DFT results

GFN1-xTB (tight binding) run on SnSi3Ge4 (space group P3m1), substitutional Sb impurity at the Sn site, 1-in-4 replacement finished: D(E) averaged from about 0.4 eV below to about 0.4 eV above E_F = 0.164 states/eV per atom
PBE run on Hf2Ta3C5 (hafnium tantalum carbide) (space group C2/m), neutral Ta vacancy (site 2 of 2), supercell size: 30 atoms finished: D(E) averaged from about 0.4 eV below to about 0.4 eV above E_F = 0.231 states/eV per atom
PBEsol run on PbCdTe2 (lead cadmium telluride) (space group R-3m) finished: volume = 30.0 Å³/atom
PBE run on In2PAs (space group Pmn2_1) finished: E_form = -0.25 eV per atom
PBE run on delta-WN (space group P-6m2), Mo substituting for W, 1 in 18 (remark: doubtful: it includes the strain energy of another functional's geometry) finished: substitutional energy = -0.66 eV
r²SCAN run on SrPbZrTiO6 (space group I-4), (100) surface, t_film = 11.4 Å finished: VBM depth below vacuum = 6.04 eV
rev-vdW-DF2 run on Al-Cu compound AlCu (space group R-3m), (10-11) surface, t_film = 4.8 Å finished: work function φ = 4.71 eV
PBEsol run on WGeSi (space group Cmcm), (001) surface, 11.6 Å film finished: D(E) averaged from about 0.2 eV below to about 0.2 eV above E_F = 0.632 states/eV per atom
PBE0 run on FeSi-type ruthenium monosilicide (space group P2_13), (001) surface, t_film = 21.3 Å finished: theoretical energy band gap = 0.00 eV; vs observed: bulk RuSi (P213): band gap 0.31 eV (activated resistivity)
PET-OMat-S (machine-learned potential) run on SnGe15 (tin germanide) (space group Cm), substitutional B impurity at the Ge site (site 9 of 15), 1-in-30 replacement finished: substitutional energy = 1.03 eV
PBEsol run on Sc-Ag compound ScAg2, (100) film, around 7 angstroms thick, outermost silver swapped out for magnesium finished: theoretical energy band gap = 0.00 eV
PBE run on GaAlO3 (gallium aluminum oxide) (space group R3c), substitutional Ge impurity at the Al site, 1-in-8 replacement (remark: doubtful: it includes the strain energy of another functional's geometry) finished: substitutional energy = 5.58 eV
PBE run on Ni2Pt6GeSi3 (space group Pm) finished: volume = 14.6 Å³/atom
PET-MAD-S 1.6+D3(BJ) (machine-learned potential) run on rhombohedral molybdenum disulfide, sheet, layer count 5 finished: cleavage energy = 0.49 J/m2
PET-OMat-S (machine-learned potential) run on SrEuSiGe3 (space group Imm2) finished: bulk modulus K = 48 GPa
LDA run on ε-FeSi-type nickel monosilicide (remark: doubtful: it includes the strain energy of another functional's geometry) finished: E_form = -0.49 eV per atom; vs observed: NiSi (Pnma): formation enthalpy -20.6 kcal/mol (298 K)
PBEsol run on MoSi2-type Ti2Zn, (001) surface, t_film = 21.4 Å finished: theoretical energy band gap = 0.00 eV
r²SCAN run on Mn-Pt-Ni compound Mn4Pt5Ni7 (space group Cmm2) finished: D(E) averaged from about 0.4 eV below to about 0.4 eV above E_F = 0.621 states/eV per atom, DOS spin polarization near E_F = -19.76 %, largest local spin magnetic moment μ_spin = 3.804 Bohr magnetons
r²SCAN run on Th2SiGeO8 (space group I-4m2), B substituting for Ge, 1 in 4 finished: cell spin magnetic moment = 1 Bohr magnetons, largest local spin magnetic moment μ_spin = 0.172 Bohr magnetons
r²SCAN run on CSi5 (space group C2/m) (remark: doubtful: it includes the strain energy of another functional's geometry) finished: E_form = 0.27 eV per atom
LDA run on Be5Zr (space group P6/mmm) finished: D(E) averaged from about 0.4 eV below to about 0.4 eV above E_F = 0.247 states/eV per atom
PBE run on TaNb2N3 (tantalum niobium nitride) (space group P-6m2), substitutional Ru impurity at the Nb site, 1-in-8 replacement finished: substitutional energy = 3.64 eV
r²SCAN run on Ca-Bi compound CaBi2 (space group Cmcm), (001) surface, t_film = 9.0 Å finished: D(E) averaged from about 0.2 eV below to about 0.2 eV above E_F = 0.482 states/eV per atom
PBEsol run on HfSiO4 (space group P21), Al substituting for Si (site 1 of 2), 1 in 4 finished: cell spin magnetic moment = 1 Bohr magnetons, largest local spin magnetic moment μ_spin = 0.135 Bohr magnetons